{"formula": "Ti5NiN", "sg": "P4/mmm", "xc": "r2SCAN", "formation energy [eV/atom]": -0.57}
{"formula": "Cs3Sb2Br9", "sg": "P-3m1", "xc": "HSEsol", "calculated band gap Eg [eV]": 2.36, "experimental value": "optical gap = 2.31 eV (layered vacancy-ordered perovskite, powder, UV-vis reflectance)"}
{"formula": "NaFeB2O6", "sg": "C2/c", "xc": "r2SCAN", "site magnetic moment (max.) [Bohr magnetons]": 2.00, "magnetization [T]": 0.00, "energetic preference for ferromagnetism over the lowest-lying alternative ordering [meV per magnetic atom]": -22}
{"formula": "Tb2Mo2Fe15", "sg": "R-3m", "xc": "r2SCAN", "bulk modulus K [GPa]": 138}
{"formula": "CaNdNi6", "sg": "R3m", "xc": "r2SCAN", "atomic volume [Å³ per atom]": 14.5}
{"formula": "ThMnSiN", "sg": "P4/nmm", "xc": "r2SCAN", "site magnetic moment (max.) [Bohr magnetons]": 3.24, "magnetization [T]": 0.00, "abs((N_↑ − N_↓)/(N_↑ + N_↓)) at EF [%]": 0.00, "energetic preference for ferromagnetism over the lowest-lying alternative ordering [meV per magnetic atom]": -52}
{"formula": "BaCl2", "sg": "R-3m", "xc": "a fit to the RPA's screening (on r2SCAN's bands)", "range-separation parameter μ [Å⁻¹]": 1.18}
{"formula": "Ga2O2(SeO3)", "sg": "P21/c", "xc": "r2SCAN+rVV10", "calculated band gap Eg [eV]": 4.32}
{"formula": "InGaS3", "sg": "Cc", "xc": "G₀W₀@r2SCAN", "calculated smallest vertical QP gap minus fundamental QP gap (G₀W₀ without e–h interaction) [eV]": 0.00}
{"formula": "pyrochlore Lu2Ge2O7", "sg": "Fd-3m", "case": "(331) surface", "xc": "r2SCAN", "remark": "may be polar", "specific surface energy [J/m²]": 1.67}
{"formula": "ScFeRh2", "sg": "Fm-3m", "xc": "r2SCAN", "rigidity modulus [GPa]": 75, "tensile modulus [GPa]": 197}
{"formula": "NaLaTaMoO6", "sg": "P21", "xc": "r2SCAN", "site magnetic moment (max.) [Bohr magnetons]": 1.52, "magnetization [T]": 0.00, "energetic preference for ferromagnetism over the lowest-lying alternative ordering [meV per magnetic atom]": -53}
{"formula": "Tm2S3", "sg": "Pnma", "xc": "r2SCAN", "formation energy [eV/atom]": -2.38}
{"formula": "HfTi2N4", "sg": "P-1", "xc": "r2SCAN", "atomic volume [Å³ per atom]": 11.5}
{"formula": "cubic perovskite CaCoH3(211)", "xc": "r2SCAN", "specific surface energy [J/m²]": 1.19}
{"formula": "Ag2ZnSnS4", "sg": "I-42m", "xc": "r2SCAN", "magnetization M [μB/atom]": 0.00}
{"formula": "Ca3Ti3Cu4", "sg": "Pmma", "xc": "r2SCAN", "D_calc [g cm⁻³]": 4.08, "energy relative to competing phases [meV/atom]": 17, "energy of cohesion [eV/atom]": 3.68, "density of states at the Fermi level [per eV per atom]": 0.56}
{"formula": "CdZn3As2I2", "sg": "C2", "case": "light: lamp, lifetime: 1, gap: HSE06, bands: semilocal", "xc": "a photovoltaic cell's simulation (drift-diffusion, with HSE06's gap and AMSET on r2SCAN's bands)", "power conversion efficiency under lamp illumination [%]": 27.8, "open-circuit voltage (VOC) under the lamp [V]": 0.90, "short-circuit current density Jsc normalized to lamp irradiance [mA/W]": 396, "fill factor under lamp illumination [%]": 78}
{"formula": "Ba7Ti6Si(BO3)14", "sg": "R-3c", "xc": "r2SCAN+rVV10", "magnetization M [μB/atom]": 0.00}
{"formula": "ScFe3Rh4", "sg": "Im-3m", "xc": "r2SCAN", "D_calc [g cm⁻³]": 9.21, "energy relative to competing phases [meV/atom]": 28, "energy of cohesion [eV/atom]": 5.39, "density of states at the Fermi level [per eV per atom]": 0.71}
{"formula": "Zr5FeAu2", "sg": "Cmcm", "xc": "r2SCAN", "atomic volume [Å³ per atom]": 20.1}
{"formula": "Ac4NiMn3O12", "sg": "P4/mnc", "xc": "r2SCAN+U fit to orders, Monte Carlo", "Curie temperature from energy mapping [K]": 709}
{"formula": "Fe3(PO4)(OH)6·3H2O", "sg": "R3m", "xc": "r2SCAN+U+rVV10", "remark": "the magnetic order is undecided", "magnetization M [μB/atom]": 0.17}
{"formula": "W2ReBe4B4", "sg": "I4/mmm", "xc": "r2SCAN", "formation energy [eV/atom]": -0.14}